DFT results

compound  space group  theory  remark  result  experimental value
perovskite RbMnF3  Pm-3m  r2SCAN+D4  -  cell parameter a 4.226 Å  a = 4.25 Å
tolbachite (CuCl2)  C2/m  r2SCAN+rVV10  -  atomic volume 21.2 Å^3/atom  volume 21.92 Å³/atom (diffraction)
KOH  P21/c, No. 14  B3LYP  -  E_form -1.42 eV/atom  KOH (α, P21/m): formation enthalpy -424.72 kJ/mol, or -1.4673 eV/atom (298.15 K, solution calorimetry)
Mg3Al2Si3O12  Ia-3d  PBE0  -  elastic modulus C33 296 GPa; elastic modulus C44 89.5 GPa; elastic modulus C66 89.5 GPa  C44 91.6 GPa (pyrope, garnet, single crystal, 298 K)
FePS3  C2/m, No. 12  B3LYP  it relaxed far from the starting structure  m_spin(Fe) 3.53 μB  ordered moment 4.52 μB (monoclinic layered, single crystal, for Fe, 2 K, single-crystal neutron diffraction)
CaSnO3  Pnma, No. 62  HSE06  -  theoretical energy gap 4.23 eV  band gap 4.4 eV (powder, diffuse reflectance)
B19 TiPt  Pmma, No. 51  PBE  -  m_spin(Ti) 0.00 μB  -
hcp Gd  P63/mmc, No. 194  HSE06  -  atomic volume 34.8 Å^3/atom  volume 33.10 Å³/atom (diffraction)
zinc-blende BP  -  B3LYP  -  elastic modulus C33 356 GPa; elastic modulus C44 194 GPa; elastic modulus C66 194 GPa  C44 160 GPa (zincblende, 298 K, Brillouin scattering)
chalcopyrite CuGaSe2  -  RPBE  -  polycrystalline shear modulus G 27.4 GPa; isotropic modulus of elasticity E 70.0 GPa; aggregate Poisson's ratio 0.278; elastic modulus C11 75.8 GPa; elastic modulus C12 40.7 GPa; elastic modulus C13 41.0 GPa  -
Heusler Pd2ZrAl  Fm-3m  PET-OMATPES (a learned potential that was trained on r2SCAN), at its own relaxed structure and not DFT's  -  atomic volume 16.6 Å^3/atom  -
C15 CaAl2  -  r2SCAN  -  E_form -0.36 eV/atom  formation enthalpy -100 kJ/mol